Computed values

With r²SCAN, we obtain for Ti2NiGa [P4/mmm] an e-ph resistivity at 300 K (I ∥ ab) of 36.35 micro-ohm cm, a 300 K lattice-scattering resistivity along c of 27.01 micro-ohm cm, a dimensionless electron–phonon coupling λel-ph of 0.456 and an electron mean free path (EMFP) at 300 K of 3.994 nm.
Calculations on Sn2AlNbO6 [Pmm2] with HSE06 yield a density ρ of 5.864 g/cm^3, a mean nearest-neighbour (NN) spacing of 1.920 Å, a unit-cell edge length a of 3.758 Å, a lattice parameter b of 7.606 Å, a c of 4.491 Å and a Sn-site bond length averaged over the 11 nearest neighbours of 2.767 Å.
With GGA-PBEsol, we obtain for CdGa4As4Se [R3m] a ΔEf of -0.35 eV per atom.
With PET-OMat-S (machine-learned potential), we obtain for CuAgHgSnSe2Te2 [C2] (+1.6% biaxial strain in the (010) plane) (remark: without LO-TO splitting) a maximum zone-center phonon frequency (no LO-TO splitting) of 188 cm⁻¹.
With GGA-PBEsol, we obtain for AuInBi [P63mc] a wavenumber of the lowest-lying optical phonon at the Brillouin zone centre (negative if imaginary) of 28.52 cm⁻¹.
Calculations on SrZnO2 [P4/mmm] with GGA-PBEsol yield a volume per atom of 13.7 Å^3/atom. In the lab, SrZnO2 (Pnma) shows a volume of 13.90 Å³/atom (diffraction).
Calculations on Ga4PSb3 [Cm] (-1.6% biaxial strain in the (001) plane) with GGA-PBEsol yield a density of electronic states g(E) within roughly 0.2 eV on either side of the Fermi level of 0.037 states/eV per atom, a strain energy of 4.614 meV/atom and a mean in-plane stress (negative in compression) of -1.803 GPa.
Calculations on ordered RuGe0.4Si0.6 [P4/mmm] with WC yield a density of electronic states g(E) within roughly 0.2 eV on either side of the Fermi level of 0.146 states/eV per atom.
Calculations on Ba3CdTa2O9 [P-3m1] with HSE06 yield a volume per atom of 14.5 Å^3/atom.
With r²SCAN, we obtain for Zr3W2 [I4/mmm] a ΔEf of 0.23 eV per atom.
With HSE06, we obtain for CrFeCoSn [F-43m] (remark: doubtful: the result may have an error that comes from the set-up or the analysis) a wavenumber of the lowest-lying optical phonon at the Brillouin zone centre (negative if imaginary) of -429.0 cm⁻¹.
Calculations on CuZn2WAs4 [I-42m] with HISS yield a calculated band-gap energy of 0.00 eV.